crystal	space group	case	method	remark	calculated VBM–CBM gap [eV]	experiment
CoZrF$_{6}$	R$\bar{3}$, No. 148	-	PBEsol+DMFT	-	4.05	-
γ-InSe	-	under an applied pressure of 4.5 GPa	LDA	doubtful: the k-points may have missed a band edge, or a crossing of bands	0.51	InSe (rhombohedral, R3m) at ambient pressure: band gap = 1.32 eV (indirect)
HfSn$_{3}$S$_{6}$Se$_{2}$	R$\bar{3}$m, No. 166	-	HSE06	-	1.28	-
InGaSe2	P3m1	-	HSE06+D3	-	1.35	-
ordered Cu$_{2}$Sn$_{0.5}$Si$_{0.5}$S$_{3}$	Cm, No. 8	-	HSE06	-	1.54	Cu2Sn0.5Si0.5S3 (alloy, Cc): band gap = 1.4 eV
Ag2CdZrTe4	I-42m	-	revTPSS	-	0.68	-
chalcopyrite AgAlSe$_{2}$	I$\bar{4}$2d, No. 122	-	r2SCAN	-	1.78	band gap = 2.7 eV (powder, diffuse reflectance)
PbSi$_{7}$C$_{2}$Ge$_{6}$	Imm2, No. 44	ε_[001] = -0.8%, uniaxial	HSE06	-	0.00	-